First-principles data

In the lab, LiBr (Fm-3m) shows a Debye temperature of 340 K (from measurements near half the Debye temperature). When hexagonal LiBr (space group P63/mmc, no. 194) is calculated with PET-OMAD-S+D3(BJ) (machine-learned potential), the Debye temperature from elastic constants is 288.1 K.
When orthorhombic In2GaSb3 (space group Imm2, no. 44) is calculated with GGA-PBEsol, the Debye temperature from elastic constants is 210.4 K.
We ran PET-OMAD-S (machine-learned potential) on cubic Pd3In (space group Pm-3m, no. 221) and found that its Debye temperature from elastic constants is 258.6 K.
We ran PET-OMat-S (machine-learned potential) on In3Ga2N5 (space group Cm) and found that its Debye temperature from elastic constants is 454.0 K.
We ran GGA-PBE on tetragonal ordered Hf0.5Ti0.5N (space group P4/mmm, no. 123) and found that its Debye temperature from elastic constants is 628.5 K.
When tetragonal NaAgCl2 (space group P4/mmm, no. 123) is calculated with GGA-PBEsol, the Debye temperature from elastic constants is 218.7 K.
When tetragonal GaBAs2 (space group P-4m2, no. 115) is calculated with GGA-PBEsol, the Debye temperature from elastic constants is 446.3 K.
In experiments on AlN (P63mc), the Debye temperature is 967 K (from elastic constants, from the measured elastic constants of Gerlich). When AlN (space group Fm-3m) is calculated with PET-OMAD-S+D3(BJ) (machine-learned potential), the Debye temperature from elastic constants is 1223 K.
When trigonal ordered GaP0.5As0.5 (space group P3m1, no. 156) is calculated with GGA-PBEsol, the Debye temperature from elastic constants is 374.7 K.
When PdNi2 (space group P-3m1) is calculated with GGA-PBEsol, the Debye temperature from elastic constants is 426.7 K.
We ran GGA-PBEsol on In2GaAlO6 (space group R3) and found that its Debye temperature from elastic constants is 547.8 K.
When NbMo3N4 (space group P-3m1) is calculated with PET-MAD-S 1.6 (machine-learned potential), the Debye temperature from elastic constants is 679.6 K.
We ran PET-OMAD-S (machine-learned potential) on orthorhombic Al2Pd3 (space group Fmmm, no. 69) and found that its Debye temperature from elastic constants is 277.0 K.
Experiment gives BN (P63mc) a Debye temperature of 1400 K (wurtzite, 300 K). We ran PW91 on wurtzite BN and found that its Debye temperature from elastic constants is 1897 K.
When monoclinic In3PAsN (space group Pm, no. 6) is calculated with MACE-MPA-0 (machine-learned potential), the Debye temperature from elastic constants is 257.7 K.
When SrSeO3 (space group P21/m) is calculated with GGA-PBEsol, the Debye temperature from elastic constants is 319.5 K.
We ran GGA-PBEsol on ScYAl2N4 (space group P-42m) and found that its Debye temperature from elastic constants is 494.1 K.
When ZnO (wurtzite, P63mc) is measured, the Debye temperature is 416 K (calorimetric, low-temperature limit). When rock-salt ZnO (space group Fm-3m) is calculated with MACE-MPA-0+D3(BJ) (machine-learned potential), the Debye temperature from elastic constants is 510.6 K.
We ran r2SCAN meta-GGA on DyPtBi (space group F-43m) and found that its Debye temperature from elastic constants is 211.2 K.
We ran DFT-LDA on trigonal Mg6S2Se3Te (space group P3m1, no. 156) and found that its Debye temperature from elastic constants is 248.6 K.
When tetragonal ordered MgSe0.8Te0.2 (space group I-4m2, no. 119) is calculated with DFT-LDA, the Debye temperature from elastic constants is 240.5 K.
When Ga2AlPAs2 (space group Imm2) is calculated with GFN1-xTB (tight binding), the Debye temperature from elastic constants is 325.0 K.
We ran GGA-PBE on trigonal Ga2NP (space group P3m1, no. 156) and found that its Debye temperature from elastic constants is 442.9 K.
When marcasite-type RuP2 (space group Pnnm, no. 58) is calculated with r2SCAN meta-GGA, the Debye temperature from elastic constants is 668.8 K.